{"compound": "hexagonal SZn", "system": "(11-20) in-plane biaxial strain of +3%, no out-of-plane cell relaxation", "method": "DFT (PBEsol)", "hole effective mass (harmonic mean over directions) [m₀]": 0.420, "E_strain [meV per atom]": 17.34, "mean in-plane stress σ_∥ (positive = tensile) [GPa]": 4.919, "experimental value": "unstrained SZn (P63mc): hole mass 0.49 m_e (in the basal plane, top)"}